Computed values

At the SCAN level, NaCl (at 8 gigapascals) shows a conduction-band effective mass of 0.39 mₑ.
At the PBEsol level, zircon-type LuPO4 (I41/amd) (remark: without LO-TO splitting) shows an ω_max(Γ) of 1041 cm⁻¹. As measured, LuPO4 (I41/amd) has a highest zone-centre phonon of 1067 cm⁻¹ (295 K, micro-Raman).